When the (100) surface plane of KNi2Sb2P2 (Immm, orthorhombic) (thickness t = 15.7 Å) is calculated with DFT-PBEsol, the surface energy per unit area is 0.87 J/m2. When a neutral F vacancy (next to 1 La and 1 Mn) in LaMnF5 (C2/c) (28-atom cell) is calculated with PBEsol+DMFT (remark: not the ground state), the largest screened d-shell local moment in the paramagnetic phase is 4.920 Bohr magnetons and the largest unscreened (instantaneous) d-shell local moment is 4.928 Bohr magnetons. When CaPbBi2As2O12 (C2, monoclinic) is calculated with DFT-r2SCAN, the avg. distance from Ca to its 6 NNs is 2.459 Å and the avg. distance from Pb to its 6 NNs is 2.512 Å. We ran DFT (LDA) on a neutral Te vacancy (site 5 of 6) in Mg3Cd2HgTe6 (Cm, monoclinic) (36 atoms per supercell, pure elements as reference) (remark: doubtful: it includes the strain energy of another functional's geometry) and found that its formation enthalpy is 3.13 eV. When the (010) surface plane of Mg4La2IrRh (Amm2, orthorhombic) (thickness t = 10.4 Å) is calculated with DFT-PBEsol, the workfunction is 3.23 eV. When a neutral Ag antisite on the Mg site in MgAg2SiS4 (I-42m, tetragonal) (32 atoms per supercell, pure elements as reference) is calculated with DFT-PBEsol, the formation enthalpy is 2.88 eV. We ran DFT-PBEsol on C54 TiSi2 (Fddd) and found that its volume is 13.8 Å³/atom. In the lab, it shows a volume of 14.14 Å³/atom (diffraction). We ran HSE12s on a neutral Hf antisite on the Al site in Hf3Rh2PdAl3 (P31m, trigonal) (cell size N_atoms = 27) and found that its density of states within about 0.4 eV of the Fermi energy is 0.426 states/eV per atom. When a neutral Ag vacancy (site 2 of 2) in PdAuAg6 (P-6m2, hexagonal) (cell size N_atoms = 24) is calculated with rMS-RPBEl, the density of states within about 0.4 eV of the Fermi energy is 0.299 states/eV per atom. When a substitutional Rb impurity at the Ba site in Ba2HfTaO6 (Fm-3m, cubic) (1-in-8 replacement) is calculated with DFT-PBEsol, the energy of substitution is 0.95 eV. When Nb6CN2 (P-31m) is calculated with rev-vdW-DF2 (remark: doubtful: it includes the strain energy of another functional's geometry), the formation energy from the elements is -0.93 eV atom⁻¹. When TiTaW2 (Imm2, orthorhombic) is calculated with DFT-r2SCAN, the formation energy from the elements is -0.06 eV atom⁻¹. When a substitutional Ru impurity at the Fe site in iron hemiboride (I4/mcm, tetragonal) (1-in-16 replacement) is calculated with DFT-r2SCAN, the density of states within about 0.4 eV of the Fermi energy is 0.489 states/eV per atom, the spin polarisation in the vicinity of the Fermi level is -36.78 %, the cell spin magnetic moment is 35.99 Bohr magnetons and the largest atomic spin magnetic moment is 2.558 Bohr magnetons. When the (110) surface of GaAsO4 (C2221) (5.0 Å film) is calculated with DFT (LDA), the E_vac − E_VBM is 8.66 eV. When Nb9Te4Se2 (C2/m, monoclinic) is calculated with r2SCAN+D3(BJ), the mixing enthalpy with respect to I4/mmm Nb3Te2 and I4/mmm Nb3Se2 is 4.307 meV per atom. When a neutral In vacancy in InGa3S4 (R3m, rhombohedral) (32 atoms per supercell, pure elements as reference) is calculated with PET-OMat-S+D3(BJ) (machine-learned potential), the formation enthalpy is 3.22 eV.